First-principles data

Fe8Ni3Pt in P-3m1, #164, -1.5% uniaxial strain along [0001]
functional: DFT-PBEsol
calculated band gap: 0.00 eV

NaI in Fm-3m, +0.8% biaxial strain in the (110) plane
functional: HSE06@PBE
calculated band gap: 4.59 eV
measured: unstrained NaI (Fm-3m): band gap = 5.9 eV

VWN2 in Pmm2
functional: WC
calculated band gap: 0.00 eV

SeTeZr, nanosheet, on the lattice of MoSeTe
functional: DFT-PBEsol
calculated band gap: 0.00 eV

Hg6S5Se in P3m1, #156
functional: DFT-r2SCAN
calculated band gap: 0.00 eV

Al3Zn2 in C2/m, #12
functional: LAK
calculated band gap: 0.00 eV

HfNb3O8 in P-42m, #111
functional: DFT-PBEsol
calculated band gap: 0.00 eV

Ti2Ga2SnGe in P4mm, -1.2% biaxial strain in the (001) plane
functional: DFT-PBE
calculated band gap: 0.00 eV

FeO6Pb2Ta in Fm-3m, #225
functional: DFT-HSE06
remark: not the ground state; doubtful: the step to a band edge, which was taken from another method's bands, may not hold here
calculated band gap: 2.86 eV

K2NbO6Sb in Pm, #6, +1.5% shear strain between [100] and [010]
functional: DFT-PBEsol
remark: doubtful: it relaxed to a cell whose proportions differ from the given one's by over 8%
calculated band gap: 0.62 eV

AlInN3Sc in P3m1, #156
functional: HSEsol
calculated band gap: 2.87 eV

S5Se3TaW3 in P3m1, #156
functional: DFT (LDA)
calculated band gap: 0.00 eV

Al2As3Ga3Sb2 in I-4m2, #119, +0.75% uniaxial strain along [110]
functional: DFT-PBE
calculated band gap: 0.15 eV

rutile GeO2 in P42/mnm, +0.8% uniaxial strain along [100]
functional: WC
calculated band gap: 0.91 eV
measured: unstrained GeO2 (rutile, P42/mnm): band gap = 4.68 eV

molybdenum disulphide, nanosheet, -1.2% biaxial strain in its plane
functional: DFT-r2SCAN
calculated band gap: 1.92 eV

KLiO in F-43m, #216
functional: GW (G₀W₀@PBEsol)
calculated band gap: 3.85 eV

AgGeLiO3 in Pmm2, #25, -1% uniaxial strain along [001]
functional: HSE06@PBE
calculated band gap: 1.90 eV

LiBaScTeO6 in F-43m
functional: DFT-PBE
calculated band gap: 1.48 eV

CdCu2O4Sn in C2/m, #12, -1.5% biaxial strain in the (001) plane
functional: DFT-PBEsol
calculated band gap: 0.19 eV

Al3As2P in P3m1, #156
functional: PBE+D3
calculated band gap: 1.43 eV

GeO4Si in P21/c, #14, +2% uniaxial strain along [001]
functional: HSE06@PBE
calculated band gap: 4.47 eV

AlC4SiTi6 in P-6m2, #187, -1% uniaxial strain along [11-20]
functional: DFT-PBE
calculated band gap: 0.00 eV

bismuth(III) selenide, nanosheet
functional: DFT-PBEsol
calculated band gap: 0.83 eV

WMoS4, sheet, +1.5% uniaxial strain in its plane, at right angles to a shortest lattice vector, other dimensions held
functional: HSE06@PBE
calculated band gap: 2.32 eV

InGa3O6 in Cm, +3.6% biaxial strain in the (100) plane, other dimensions held
functional: DFT-PBE
calculated band gap: 0.90 eV
measured: (In0.25Ga0.75)2O3 (alloy): band gap = 4.55 eV (PLD film)

ZrVSi in P4/nmm, +4.5% shear strain between [001] and [100]
functional: DFT-PBE
calculated band gap: 0.00 eV

orthorhombic strontium stannate in Pnma, #62
functional: PBE0@PBE
calculated band gap: 4.16 eV
measured: band gap = 4.1 eV

GaInS3 in C2/m, #12, +1% biaxial strain in the (001) plane, other dimensions held
functional: GLLB-SC
calculated band gap: 1.83 eV
measured: unstrained GaInS3 (P61): band gap = 2.73 eV (imaging spectroscopic ellipsometry)

HfPt2S8Ti in C2/m, #12, on the lattice of HfTiSn2S8
functional: DFT-HSE06
calculated band gap: 1.18 eV

Br3PbTl in Pm-3m, #221
functional: GW (G₀W₀@PBE)
calculated band gap: 2.27 eV

HfO4Sn in Cmmm, #65
functional: GW (G₀W₀@PBE)
calculated band gap: 4.18 eV

Hf2S3Se, nanosheet
functional: DFT-r2SCAN
calculated band gap: 1.14 eV